{"formula": "hexagonal Cu2SSe", "sg": "P-6m2", "xc": "GGA-PBEsol", "remark": "without LO-TO splitting", "top zone-centre optical mode [cm^-1]": 222}
{"formula": "monoclinic Y2ScIn3N6", "sg": "C2", "case": "+2.4% strain applied along the [001] axis", "xc": "GGA-PBEsol", "calculated VBM–CBM gap [eV]": 1.27}
{"formula": "orthorhombic GeS (germanium(II) sulfide)", "sg": "Cmcm", "xc": "LDA", "V/N [A^3/atom]": 18.5, "observed": "GeS (Pnma): volume = 20.48 Å³/atom (diffraction)"}
{"formula": "monoclinic Li2MnF5", "sg": "C2/c", "case": "+2% strain applied along the [010] axis", "xc": "TPSS", "remark": "not the ground state", "calculated VBM–CBM gap [eV]": 1.11}
{"formula": "rhombohedral NbMoAl10", "sg": "R-3", "case": "-3% strain along [0001], no Poisson relaxation", "xc": "GGA-PBEsol", "DOS within ~0.4 eV of EF [states/eV per atom]": 0.201, "E_strain [meV/atom]": 13.23, "uniaxial stress (+ tensile, − compressive) [GPa]": -9.245}
{"formula": "θ-aluminum(III) oxide", "sg": "C2/m", "case": "under biaxial strain of +1.5% in the (001) plane", "xc": "GGA-PBE", "directional harmonic mean hole mass ⟨1/mh*⟩⁻¹ [m0]": 4.746, "average in-plane stress (σxx + σyy)/2 (tensile > 0) [GPa]": 5.783}
{"formula": "zinc blende magnesium selenide", "xc": "GGA-PBEsol", "lattice parameter a [Å]": 5.936, "density [g/cc]": 3.280, "average distance from each atom to its closest neighbor [Å]": 2.570, "minimum pair distance r_min around Mg sites [Å]": 2.570, "observed": "MgSe (cubic): density = 4.2 g/cm³"}
{"formula": "tetragonal Sc2InAlN4", "sg": "I-4m2", "case": "under biaxial strain of +0.8% in the (100) plane", "xc": "GGA-PBEsol", "calculated smallest valence-to-conduction band gap at the same k-point [eV]": 1.514}
{"formula": "monoclinic Fe3NiC4", "sg": "Cm", "xc": "GGA-PBE", "enthalpy of formation [eV per atom]": 0.52}
{"formula": "tetragonal Ti2CuAl", "sg": "P4/mmm", "case": "under biaxial strain of +0.5% in the (001) plane", "xc": "LDA", "DOS within ~0.2 eV of EF [states/eV per atom]": 0.999}
{"formula": "Hf3S4Se2", "case": "two-dimensional crystal, isotropic in-plane strain of -1.5%", "xc": "PET-OMAD-S+D3(BJ) (machine-learned potential)", "E_strain [meV/atom]": 4.424, "mean normal membrane stress (tension positive) [N/m]": -1.293}
{"formula": "trigonal Al2NP", "sg": "P3m1", "case": "at 10 GPa", "xc": "r²SCAN", "remark": "without LO-TO splitting", "top zone-centre optical mode [cm^-1]": 798}
{"formula": "monoclinic WP2 (tungsten diphosphide)", "sg": "C2/m", "case": "under biaxial strain of -2% in the (100) plane", "xc": "GGA-PBEsol", "V/N [A^3/atom]": 14.1, "observed": "unstrained WP2 (C2/m): volume = 14.60 Å³/atom (diffraction)"}
{"formula": "TiMo3Se4Te4", "case": "two-dimensional crystal, lattice parameters set to Hf3TiSe4Te4 values", "xc": "PBE+SOC", "remark": "doubtful", "electron work function [eV]": 5.05}
{"formula": "β-tritin tetranitride", "sg": "P6_3/m", "xc": "GGA-PBE", "density [g/cc]": 5.698, "average distance from each atom to its closest neighbor [Å]": 2.051, "lattice parameter a [Å]": 8.939, "c-axis length [Å]": 3.471, "avg. NN distance at the Sn site (4 neighbors) [Å]": 2.060, "observed": "Sn3N4 (γ, spinel, Fd-3m): density = 7.42 g/cm³"}
{"formula": "rutile-type silicon(IV) oxide", "xc": "SCAN", "remark": "doubtful: it includes the strain energy of another functional's geometry", "energy per atom referenced to the P1 structure [meV/atom]": 64.95}